Simulation summary

hexagonal ordered In0.5Ga0.5S [No. 186], freestanding sheet, 1L nanosheet
functional: PET-MAD-S 1.6+D3(BJ) (machine-learned potential)
formation energy per atom: -0.71 eV per atom

monoclinic BiSbSeTe2 [No. 12]
functional: PBE+D3(BJ)
formation energy per atom: -0.25 eV per atom

orthorhombic ordered Na0.5Li0.5H2OCl [No. 63]
functional: SevenNet-0 (machine-learned potential)
formation energy per atom: -1.40 eV per atom

GaAl3Sb4 [Amm2]
functional: r2SCAN meta-GGA
formation energy per atom: -0.25 eV per atom

Pt2Co3Ni3 [C2/m]
functional: optB86b-vdW
remark: doubtful: it includes the strain energy of another functional's geometry
formation energy per atom: -0.01 eV per atom

orthorhombic K4BiSbO5 [No. 38]
functional: optB88-vdW
formation energy per atom: -1.56 eV per atom

hexagonal Ti3Co3GeSi2 [No. 189]
functional: GGA-PBEsol
formation energy per atom: -0.77 eV per atom

tetragonal ordered Li2TiSi0.5Ge0.5O5 [No. 115]
functional: GGA-PBEsol
formation energy per atom: -2.62 eV per atom

orthorhombic TiTaSi4 [No. 38]
functional: GGA-PBE
remark: doubtful: it includes the strain energy of another functional's geometry
formation energy per atom: -0.41 eV per atom

Cu2GeSe3 [Cc]
functional: PET-MAD-S 1.6 (machine-learned potential)
formation energy per atom: -0.29 eV per atom
measured: formation enthalpy -170 kJ/mol (at 298 K, by electromotive force measurements)

monoclinic ZnSnO3 [No. 12]
functional: PBEsol+D3
remark: doubtful: it includes the strain energy of another functional's geometry
formation energy per atom: -1.65 eV per atom

monoclinic HfSnO4 [No. 12]
functional: optB88-vdW
formation energy per atom: -2.75 eV per atom

rhombohedral CdSiP2 [No. 160]
functional: PBE+D3(BJ)
remark: doubtful: it includes the strain energy of another functional's geometry
formation energy per atom: 0.01 eV per atom
measured: CdSiP2 (I-42d): formation enthalpy -108.8 kJ/mol

IrNiSi2 [Pmm2]
functional: GGA-PBE
formation energy per atom: -0.50 eV per atom

monoclinic ordered In0.6Ga0.4P0.6Sb0.3As0.1 [No. 6]
functional: GGA-PBEsol
remark: doubtful: it includes the strain energy of another functional's geometry
formation energy per atom: -0.14 eV per atom

monoclinic ordered W0.5Mo0.5P1.5As0.5 [No. 8]
functional: r2SCAN+rVV10
remark: doubtful: it includes the strain energy of another functional's geometry
formation energy per atom: -0.36 eV per atom

trigonal ordered Mg0.5Zn0.5O [No. 156]
functional: r2SCAN+rVV10
remark: doubtful: it includes the strain energy of another functional's geometry
formation energy per atom: -2.32 eV per atom

monoclinic ordered Sc0.8Al0.2N [No. 12]
functional: r2SCAN meta-GGA
formation energy per atom: -1.97 eV per atom

monoclinic In3Sn [No. 8]
functional: r2SCAN+D3(BJ)+SOC
remark: doubtful: it includes the strain energy of another functional's geometry
formation energy per atom: 0.04 eV per atom

RhGe [Pnma]
functional: GGA-PBEsol
formation energy per atom: -0.59 eV per atom
measured: formation enthalpy -110 kJ/mol (by direct synthesis calorimetry)

monoclinic In2Ga3AlN6 [No. 8]
functional: RPBE
remark: doubtful: it includes the strain energy of another functional's geometry
formation energy per atom: -0.18 eV per atom

tetragonal CdO [No. 136]
functional: SevenNet-l3i5 (machine-learned potential)
formation energy per atom: -0.99 eV per atom
measured: CdO (Fm-3m): formation enthalpy -258 kJ/mol (298 K)

thenardite (Na2SO4)
functional: GGA-PBE
formation energy per atom: -1.77 eV per atom
measured: formation enthalpy -1387.1 kJ/mol (298.15 K)

SnGe4CSi14 [P1]
functional: r2SCAN meta-GGA
formation energy per atom: 0.10 eV per atom

3R-NbS2
functional: MACE-MPA-0 (machine-learned potential)
remark: doubtful: it includes the strain energy of another functional's geometry
formation energy per atom: -1.00 eV per atom
measured: NbS2 (phase not stated): formation enthalpy -356 kJ/mol (298.15 K)

ZrWGa6 [C2/m]
functional: GGA-PBE
formation energy per atom: -0.20 eV per atom

Si3Ge3N8 [Cc]
functional: GGA-PBEsol
formation energy per atom: -0.69 eV per atom

cubic ordered Sn0.75Si0.25C [No. 215]
functional: LAK
formation energy per atom: 0.56 eV per atom

Mo3Al3SiGe2 [C2]
functional: GGA-PBE
formation energy per atom: -0.28 eV per atom

CaZnMn4Se8 [F-43m]
functional: PW91
remark: not the ground state; doubtful: it includes the strain energy of another functional's geometry
formation energy per atom: -0.59 eV per atom

monoclinic ordered In0.75Al0.25N [No. 8]
functional: SevenNet-l3i5 (machine-learned potential)
formation energy per atom: -0.29 eV per atom

triclinic Ta6NbSbN8O8 [No. 1]
functional: revPBE
remark: doubtful: it includes the strain energy of another functional's geometry
formation energy per atom: -1.49 eV per atom